According to PBE+D3(BJ), Sb₄Se₃Te₃ (space group Pmn2₁, #31) (+1% (010) biaxial strain, out-of-plane dimension fixed) has a computed E_g of 0.34 eV. When unstrained Sb2Se1.5Te1.5 (alloy) is measured, the optical gap is 0.09 eV (optical properties).

At the GW (G0W0@PBE) level, Mg₂ZnO₃ (space group P3̄m1, #164) (uniaxially strained by +3% along [0001], zero transverse strain) shows a computed E_g of 4.48 eV.

At the rev-vdW-DF2 level, Tl₂ClI (space group Amm2, #38) (under biaxial strain of -1.6% in the (001) plane) shows a computed E_g of 1.46 eV.

At the PBEsol level, RuCuAl₄ (space group P4/mmm, #123) (under biaxial strain of +1.5% in the (110) plane) shows a computed E_g of 0.00 eV.

At the revPBE+D3(BJ) level, LaLuO₃ (space group R3̄c, #167) (P = 12 GPa) shows a computed E_g of 3.91 eV. In the lab, LaLuO3 (perovskite, Pnma) at ambient pressure shows an optical gap of 5.6 eV.

According to GW (G0W0@PBE), B1 BaTe has a computed E_g of 2.52 eV.

At the PBEsol level, cubic SrTiO₃ (space group Pm3̄m, #221) shows a computed E_g of 1.78 eV. Experiment gives it a band gap of 3.25 eV (perovskite, ellipsometry).

At the PBE level, PbTi₂SnO₆ (space group Fm3̄m, #225) shows a computed E_g of 1.20 eV.

At the GW (G0W0@PBE) level, InGaSTe (space group Pm, #6) (under biaxial strain of +1.6% in the (001) plane) shows a computed E_g of 1.45 eV.

At the HSE06 level, ScAlN2 (space group R-3m) shows a computed E_g of 1.93 eV.

According to HSE06, Sn₅Ge₇ (space group C2, #5) has a computed E_g of 0.22 eV.

At the PBE level, LiBiTe₂ (space group R3m, #160) shows a computed E_g of 0.72 eV.